compound; symmetry; case; method; remark; result; expt.
GaAlO3; R32; -; mBJ; -; "calculated widest band gap in the vicinity of the Fermi level 6.076 eV; calculated HOMO-LUMO energy gap ΔEHL 6.076 eV"; GaAlO3 (alloy, R-3c): band gap = 6.45 eV (film, XPS energy-loss onset)
α-cristobalite-like carbon dioxide; -; -; PBEsol; -; calculated minimum direct band gap 6.728 eV; -
CuPt-ordered In2PAs; R3m; neutral In vacancy (next to 3 As and 1 P), 28-atom cell; PBEsol; -; "mean radial shift ⟨Δr⟩ of the defect's first neighbours (negative if inward) -0.409 angstrom; maximum host-atom displacement Δr_max 0.473 angstrom"; -
InBi; P4/nmm; (100) surface, 4.9 Å film; PBE; doubtful; WF 4.10 eV; -
ordered Sn0.25Ge0.75; No. 156; (11-20) slab, H-passivated thin film, t = 6.2 Å; r2SCAN; -; calculated minimum direct band gap 2.256 eV; -
CdAg; No. 166; -; PBE; -; calculated VBM–CBM gap 0.00 eV; CdAg (Pm-3m): band gap = 0 eV (metallic, no gap)
scacchite (manganese(II) chloride); -; freestanding sheet, 2-layer; LDA (VWN)+U; not the ground state; maximum site-projected spin moment 4.571 μ_B; -
alpha-cristobalite germanium dioxide; No. 92; -; PBEsol; -; direction-averaged hole mass mh (harmonic mean) 2.696 m0; -